Q: What does PBEsol give for TiMo intermetallic in #221?
A: The volume is 15 Å3/atom.

Task: estimate the MACE-MPA-0 (machine-learned potential) result for niobium aluminum carbide (Nb4Al3C6) in #194.
Answer: volume 11 Å3/atom

Task: estimate the revPBE result for magnesium zinc selenide (MgZnSe2) in #160.
Answer: volume 27 Å3/atom

Task: estimate the LDA result for Ge2Ga2O5 in P-3m1.
Answer: volume 11 Å3/atom

Task: estimate the PBEsol result for chromium monoselenide in #194 (remark: not the ground state).
Answer: volume 17 Å3/atom
In experiments on CrSe (P63/mmc), the volume is 17.97 Å³/atom (diffraction).

Task: estimate the PBEsol result for MnFe2Al in I4/mmm.
Answer: volume 11 Å3/atom

Q: What does PBEsol give for gallium aluminum nitride (GaAl6N7) in #160 (+1% biaxial strain in the (0001) plane)?
A: The volume is 11 Å3/atom.

Task: estimate the PBE+SOC result for Sn3PbSe2Te2 in #139 (+1.5% biaxial strain in the (001) plane).
Answer: volume 32 Å3/atom

Task: estimate the PBEsol result for NiAs-type magnesium telluride in #194 (-1% biaxial strain in the (10-10) plane).
Answer: volume 25 Å3/atom
Experiment gives unstrained MgTe (P63mc) a volume of 32.42 Å³/atom (diffraction).

Task: estimate the PBE+D3(BJ) result for Sb8Te3Se9 in #6 (-0.5% uniaxial strain along [010]).
Answer: volume 28 Å3/atom

Task: estimate the PBEsol result for scandium rhenium tin carbide (ScRe5Sn2C2) in #139.
Answer: volume 15 Å3/atom

Task: estimate the MACE-MPA-0 (machine-learned potential) result for CuAu-I GaAlAs2.
Answer: volume 24 Å3/atom